Computed values

We ran HSE06 on MnSnPb [Ima2] (remark: doubtful) and found that its volume is 24.3 Å³ per atom.
When Al₄GaBSb₆ [P3m1] is calculated with r2SCAN, the volume is 27.6 Å³ per atom.
We ran HSE06 on RbCs₂AsF₆ [Fm3̄m] and found that its volume is 21.4 Å³ per atom.
We ran PBEsol on Cd₈Ni [I4/mmm] and found that its volume is 19.2 Å³ per atom.
We ran rVV10 on C₂₆H₂₀N₂O₄S₄ [C2/c] and found that its volume is 10.7 Å³ per atom. Experiment gives it a volume of 11.32 Å³/atom (293 K, diffraction).
We ran HSE06 on Ni₂FeCa₄C₅ [C2/m] (-3% biaxial strain in the (001) plane) (remark: not the ground state; doubtful: the run may have ended in a false, metastable or unconverged electronic or spin state) and found that its volume is 15.8 Å³ per atom.
We ran rev-vdW-DF2 on CO₂ [P4₂/mnm] (at 1.5 GPa) and found that its volume is 12.6 Å³ per atom. Experimentally, CO2 (Pa-3) at ambient pressure has a volume of 14.82 Å³/atom (150 K, diffraction).
We ran PBEsol on Mn₃P [I4̄] (-1.6% uniaxial strain along [001]) and found that its volume is 10.4 Å³ per atom. Experimentally, unstrained Mn3P (I-4) has a volume of 12.13 Å³/atom (diffraction).